DFT results

[r2SCAN] monoclinic distrontium divanadate (C2/m): cell volume per atom = 16 Å3/atom [observed: Sr2V2O7 (P41): volume 14.50 Å³/atom (diffraction)]
[LDA] HfCdNAs (R-3m): density of states N(E) averaged over approximately EF ± 0.2 eV = 0.396 states/eV per atom
[MACE-MPA-0+D3(BJ) (machine-learned potential)] ScSeF (C2/m), +2.25% biaxial strain in the (001) plane, other dimensions held: lowest Γ-point phonon frequency excluding acoustic modes (imaginary reported as negative) = 83.74 cm^-1
[Tersoff (force field)] rhombohedral Ge3Si5 (R3m), -1.6% uniaxial strain parallel to [0001]: E_strain = 2.758 meV/atom, uniaxial stress (tension positive) = -2.636 GPa
[r2SCAN] tetragonal NaAlSiO4 (I-4): conduction-band effective mass = 0.49 m_0
[PBEsol] monoclinic Ba2LiAgP2 (C2/m): vL (polycrystal) = 4.338 km s⁻¹, vt (polycrystal) = 2.578 km s⁻¹, θD from elastic constants = 291.4 K
[rSCAN] BaYZn2Ge2 (P-3m1), on the lattice of BaCaZn2Ge2: density of states N(E) averaged over approximately EF ± 0.2 eV = 0.594 states/eV per atom
[LDA] AuVS2 (R-3m): density of states N(E) averaged over approximately EF ± 0.2 eV = 0.441 states/eV per atom, mean Fermi velocity ⟨vF⟩ = 3.751 10⁵ m/s
[HSE06] tetragonal Ca2Cu (I4/mmm): calculated VBM–CBM gap = 0.0 eV
[r2SCAN+D3(BJ)] GaOCl (Pmmn): cell volume per atom = 16 Å3/atom
[MACE-MPA-0 (machine-learned potential)] hexagonal HfRhP (P-62m): compression modulus = 186 GPa
[PET-OMat-S (machine-learned potential)] Zr2TiAl (Fm-3m): formation energy = -0.2 eV atom⁻¹
[B3PW91] rhombohedral AlRhF6 (R-3), under uniaxial strain of +3% in the [1-100] direction, other dimensions fixed: calculated minimum direct band gap = 4.410 eV
[GW (G₀W₀@HSE06)] orthorhombic La2WN4 (Fddd): calculated minimum direct band gap = 2.630 eV
[r2SCAN] orthorhombic strontium tin oxide (Cmcm): lowest Γ-point phonon frequency excluding acoustic modes (imaginary reported as negative) = 93.48 cm^-1
[PBEsol] tetragonal lithium rhenate(VII) (I-4): calculated minimum direct band gap = 4.409 eV